First-principles data

When BeMnF4 in I-42m, No. 121 is calculated with r²SCAN+U, the formation energy per atom is -3.2 eV/atom.
When ZrCoC2 in Amm2, No. 38 is calculated with DFT (r2SCAN), the net spin moment is 0.0 Bohr magnetons per atom.
When Li2ZnMo2N4 in R-3m, No. 166 is calculated with DFT (PBEsol), the formation energy per atom is -0.6 eV/atom.
When ilmenite-type CdTiO3 is calculated with hybrid DFT (HSE06), the theoretical band gap is 4.7 eV. Experiment gives CdTiO3 (R-3) a band gap of 3.98 eV (film, 125.07 nm, UV-Vis transmission).
When LaTcRh2Si2 in Cmmm, No. 65 is calculated with DFT (r2SCAN), the formation energy per atom is -0.9 eV/atom.
We ran DFT (PBEsol) on MgThS3 in Cmcm, No. 63 and found that its calculated density is 5.64 g cm⁻³.
We ran r²SCAN+U on Li4Cr3MoO8 in R-3m, No. 166 and found that its calculated density is 4.64 g cm⁻³ and its ΔE vs. competing phases is 15 meV per atom.
When TlHfS2 in P63/mmc, No. 194 is calculated with DFT (r2SCAN) (remark: the magnetic order is undecided), the net spin moment is 0.1 Bohr magnetons per atom.
When Ba(SCN)2 in C2/c, No. 15 is calculated with DFT (r2SCAN), the static dielectric constant ε_0 is 7.
When VRuAs in F-43m is calculated with DFT (r2SCAN), the formation energy per atom is -0.5 eV/atom.
We ran DFT (r2SCAN) on PbP in Pmma and found that its formation energy per atom is 0.0 eV/atom.
When GeSb2O6 in P312, No. 149 is calculated with DFT (r2SCAN), the net spin moment is 0.0 Bohr magnetons per atom.
We ran hybrid DFT (HSE06) on PbPt(CN)4 in P2/c, No. 13 and found that its theoretical direct band gap is 2.42 eV.
When GaSCl in Pnnm, No. 58 is calculated with r²SCAN+D4, the mean atomic volume is 24 Å^3/atom.
We ran phonons alone in r²SCAN, at 300 K on LiPdCuBe in P4/nmm, No. 129 and found that its mean free path of conduction electrons at 300 K with the r2SCAN meta-GGA is 15.2 nm.
We ran HSE06+D3 on MgGeSb2I4 in P3m1, No. 156 and found that its mean atomic volume is 33 Å^3/atom.